formula; symmetry; case; functional; result; experiment
KCd2Ge2; I4/mmm, tetragonal; (101) face; r²SCAN; E_vac − EF 2.69 eV; -
La3ZnSi3; Imm2, orthorhombic; -; r²SCAN; calculated Eg 0.00 eV; -
HgZn2Se3; Cc, monoclinic; -; G0W0@r2SCAN; quasi-particle gap from single-shot GW 1.54 eV; -
LaIrAs; I41md, tetragonal; -; r²SCAN; specific surface energy of the easiest face in its most favourable termination 0.94 J/m^2; -
La4PbSb2; I-42d; -; r2SCAN+rVV10; B0 47 GPa; -
Al7Ge8SbO28; P1, triclinic; -; an optimally tuned hybrid (PBE-based, with a spin-orbit correction); calculated Eg^dir − Eg (optimally tuned hybrid) 0.19 eV; -
Ni3Cu7; C2/m, monoclinic; -; r²SCAN; E_form 0.04 eV per atom; -
aluminate sodalite Sr4Al6O12Se; -; (110) face; r²SCAN; surface formation energy 1.26 J/m^2; -
mercury(II) tungstate (HgWO4); C2/c, monoclinic; -; r²SCAN; B0 80 GPa; bulk modulus = 72.7 GPa (powder, high-pressure X-ray diffraction to 16 GPa)
Sc2Mg3Co; P4/mmm, tetragonal; (103) face; r²SCAN; E_vac − EF 3.73 eV; -
cesium hexachlorotitanate (Cs2TiCl6); Fm-3m, cubic; -; r2SCAN+rVV10; "G-modulus 8 GPa; Young's modulus E 21 GPa"; -
RaSr3Ti4O12; Im-3m, cubic; -; r2SCAN+rVV10; "density 5.95 g/cm^3; energy above the lowest-energy combination of other phases 15 meV atom⁻¹; energy of cohesion 6.54 eV per atom"; -
HfMoO4; Cmmm, orthorhombic; (010) face; r2SCAN+rVV10; surface formation energy 1.26 J/m^2; -
RbInTe2; I-42d; -; HSE06; "calculated minimum direct band gap 1.85 eV; calculated band gap in the presence of spin-orbit coupling 1.70 eV"; -
Gd3GaO6; Cmc21; -; a learned potential, on slabs that it relaxed and DFT didn't; "area-weighted surface energy of the Wulff shape (MLIP-relaxed slabs, no DFT relaxation) 1.34 J/m^2; surface area share of the dominant form in the equilibrium morphology (slabs relaxed by ML potential, not DFT) 44 %; flatness of the equilibrium crystal shape from slabs relaxed with a machine-learning potential rather than DFT 1.15; equilibrium crystal shape (ECS) elongation from MLFF-relaxed slabs without DFT relaxation 1.19; Wulff shape sphericity (MLIP-relaxed slabs, no DFT relaxation) 0.916"; -
ScGa3(NO2)4(NO3)16; I-4, tetragonal; -; HSE06+D3; E_form -0.45 eV per atom; -